Simulation summary

Al$_3$WTi$_2$ in Cmmm
functional: r²SCAN
remark: without LO-TO splitting
highest zone-center phonon frequency: 343 cm⁻¹

Hf$_2$CaSrN$_4$ in P4mm, +1.6% (001) biaxial strain, out-of-plane dimension fixed
functional: LC-ωPBE
calculated band gap: 7.68 eV

Nb3W2 in I4/mmm
functional: GGA-PBEsol
remark: without LO-TO splitting
highest zone-center phonon frequency: 249 cm⁻¹

Rb3BAs2 in C2/c, +5.4% shear strain between [001] and [010]
functional: GGA-PBEsol
static dielectric constant: 9.4

Ca$_3$S$_2$Se in P-3m1, -1.2% isotropic strain within the (10-10) plane
functional: HLE16
calculated band gap: 3.05 eV

TaScO$_4$ in C2/c, -2.4% isotropic strain within the (001) plane
functional: PET-OMat-S+D3(BJ) (machine-learned potential)
volume: 10.8 Å³ per atom

AgScO$_2$ in P6$_3$/mmc
functional: vdW-DF-cx
mean electron effective mass: 0.56 electron masses

GaZnCu in P-62m
functional: GGA-PBEsol
lowest optical phonon at the zone centre (negative if imaginary): 78.60 cm⁻¹
resistivity from phonons at 300 K (in the basal plane): 11.85 μΩ cm
resistivity from phonons at 300 K (along c): 11.60 μΩ cm
electron-phonon coupling constant λ: 0.512
electrons' mean free path at 300 K: 10.65 nm

PbSrS$_2$ in R-3m
functional: r²SCAN
volume: 27.3 Å³ per atom

TlAsTe$_2$ in R3m
functional: MACE-MPA-0 (machine-learned potential)
bulk modulus: 28 GPa

ZnSe in P6$_2$22
functional: vdW-DF3-opt1
volume: 20.3 Å³ per atom
experimental value: ZnSe (F-43m): volume = 22.76 Å³/atom (diffraction)

Ga$_2$NAs in P-4m2, applied [110]–[001] shear of +4.5%
functional: GGA-PBEsol
energy relative to the unstrained cell: 6.783 meV/atom
shear stress: 2.967 GPa

KNaAsH in P3m1
functional: GGA-PBEsol
remark: doubtful
mean electronic relative permittivity: 5.655
long-wavelength refractive index (mean over directions): 2.378

ZnRu$_2$V in P4/mmm, uniaxially strained by -1.5% along [110]
functional: PET-MAD-S 1.6 (machine-learned potential)
energy relative to the unstrained cell: 2.493 meV/atom
uniaxial stress, positive in tension: -3.859 GPa

AgCu$_5$ in F-43m
functional: r2SCAN+SOC
calculated band gap: 0.00 eV

Sc$_2$MgGeO$_6$ in R-3, at the lattice parameters of MgY$_2$GeO$_6$
functional: HLE16
calculated smallest direct gap: 4.444 eV

ordered Sc$_{0.625}$Ga$_{0.375}$N in P4mm
functional: GGA-PBEsol
elastic Debye temperature: 778.7 K

Cs2RbKClF3 in Pm
functional: HSE
calculated band gap: 6.58 eV

Li$_5$NBr$_2$ in Immm, under 4 GPa
functional: GGA-PBEsol
lowest optical phonon at the zone centre (negative if imaginary): 92.44 cm⁻¹
mean electronic relative permittivity: 4.029
long-wavelength refractive index (mean over directions): 2.007

Sn$_2$Ag$_2$LaSr in P-3m1
functional: SevenNet-0 (machine-learned potential)
bulk modulus: 47 GPa

IrLiCs$_2$Br$_6$ in P-3m1
functional: rev-vdW-DF2
remark: without LO-TO splitting
highest zone-center phonon frequency: 290 cm⁻¹

Mn2CoSn in F-43m
functional: HSE03
volume: 15.3 Å³ per atom

GaCo$_3$Mg$_2$ in R-3m
functional: GGA-PBEsol
bulk modulus: 124 GPa

SnAg$_2$GeBr$_6$ in R3
functional: HSE06+BSE
binding energy of the lowest direct exciton: 0.704 eV
refractive index at 589 nm with excitons: 2.392

3R-NbS$_2$, +1% (0001) biaxial strain, out-of-plane dimension fixed
functional: HSE06+D3(BJ)
calculated band gap: 0.00 eV
experimental value: unstrained NbS2 (2H, P63/mmc): band gap = 0 eV (a metal, no gap)

Al$_6$P$_5$As in C222, uniaxially strained by +1.6% along [010]
functional: HSE
calculated smallest direct gap: 2.171 eV

W$_3$Nb$_2$Ta in Amm2
functional: GGA-PBEsol
resistivity at 300 K: 6.2 μΩ cm

Y$_4$Se$_3$STe$_2$ in C2
functional: TASK
remark: doubtful
hole mass (harmonic mean over directions): 0.464 m_e

ordered Zr$_{0.5}$Ti$_{0.5}$Si in Pmc2$_1$
functional: PET-OMat-S (machine-learned potential)
formation energy: -0.82 eV per atom

Zn$_5$S$_3$SeTe in R3m
functional: GGA-PBEsol
formation energy: -0.66 eV per atom

CuCsC$_2$ in P4/mmm
functional: r²SCAN
calculated band gap: 1.79 eV

AgRaSF in P4/nmm
functional: HISS
remark: without LO-TO splitting
highest zone-center phonon frequency: 289 cm⁻¹